With r2SCAN, we obtain for PtFe$_{5}$ (Cmmm) a spectral width of the hyperbolic region of 0.00 eV, a C*$_{ab}$ of 5, a CIE L* of 80, an a* of 1, a CIE 1976 colour parameter b* of 5 and a smallest principal value of ħω_p of 6.14 eV.

Calculations on HgCu$_{2}$GeTeSe$_{3}$ (Cm) with r2SCANh yield a computed smallest direct band-gap energy E$_{g}$,dir of 0.41 eV, a mass density of 6.51 g cm⁻³ and a signed distance to the hull of all other phases (positive above) of 17 meV/atom.

Calculations on the (11-23) surface of Ti3Ru4Si (R-3m) with r2SCAN yield an electron work function of 4.13 eV.

Calculations on cubic Pr4Te3Se (Pm-3m, #221) with r2SCAN+rVV10 yield a mass density of 6.78 g cm⁻³, a signed distance to the hull of all other phases (positive above) of 46 meV/atom and a D(E$_{F}$) of 0.53 per eV per atom.

Calculations on Co$_{5}$FeMn$_{6}$ (Immm) with r2SCAN, with independent particles yield an optical constant k of the film at 193 nm of 1.92, an optical constant n of the film at a wavelength of 193 nm of 1.01 and a film thickness required to reach an optical density of 3 at 193 nm of 59 nm.

With r2SCAN, we obtain for GaMg$_{3}$Li$_{6}$ (P2$_{1}$/m) a formation enthalpy of -0.10 eV atom⁻¹.

Calculations on SnIn$_{2}$ZnP$_{4}$ (I$\bar{4}$2m) with strained cells' levels (r2SCAN, without spin-orbit coupling) yield a conduction-band deformation potential of 6.0 eV.

Calculations on a (012)-oriented In$_{4}$IrBa surface (Pmma) with r2SCAN yield a surface energy σ of 0.76 J m⁻².

Experimentally, InSc3 (P63/mmc) has an ordered moment of 0.051 μB (for Sc, magnetisation) and a saturation moment per atom of 0.05 μB. Calculations on hexagonal InSc$_{3}$ (P6$_{3}$/mmc) with r2SCAN+rVV10 yield a maximum local magnetic moment of 0.46 Bohr magnetons, a saturation magnetic polarisation J$_{s}$ of 0.24 T, a spin polarization ratio at the Fermi energy (absolute value) of 79 % and an energy change from FM to the most stable non-FM ordering of 12 meV per magnetic atom.

With r2SCAN, we obtain for LiPd6Al (P4/mmm) an intraband plasma energy at the r2SCAN level of 5.46 eV, a 300 K resistivity of 8-nm-wide square nanowires calculated with the r²SCAN functional of 24.9 μΩ·cm, a phonon contribution to the resistivity at 77 K (Ziman formula, r2SCAN meta-GGA) of 3.21 μΩ·cm, a Drude momentum relaxation time at room temperature calculated with r²SCAN of 10.1 fs, a temperature coefficient of the phonon-limited resistivity at room temperature of 0.349 % per K and a ratio of the largest to the smallest principal resistivity calculated with r2SCAN of 1.13.

Calculations on Cu$_{3}$Ca$_{2}$O$_{5}$ (Cmmm) with r2SCAN+U yield a formation enthalpy of -1.79 eV atom⁻¹.

Calculations on calcite-type VBO3 (R-3c) (transition: Curie) with HSE06 fit to orders yield a mean-field Curie temperature from HSE06 energy mapping of 38 K, a HSE06 Weiss constant from a fit to ordered spin states of 38 K, a magnon bandwidth W from a fit to HSE06 energies of magnetic configurations of 22 meV and a spin-wave stiffness constant from a fit to HSE06 energies of magnetic configurations of 19 meV Å².

Calculations on a (20$\bar{2}$1)-oriented ZnFe$_{2}$ surface (P$\bar{3}$m1) with r2SCAN yield a surface energy σ of 1.94 J m⁻².

With HSE06, we obtain for PbZrO4 (P2/c) a computed smallest direct band-gap energy E$_{g}$,dir of 3.45 eV.

With MPB, on r2SCAN with the gap of HSE06, we obtain for AgZn3GaS5 (C2221) a short-wavelength limit of anomalous group-velocity dispersion in a waveguide of 731 nm.

With PBEsol, we obtain for Tc$_{2}$N (P6$_{3}$/mmc) a bulk modulus B$_{0}$ of 375 GPa.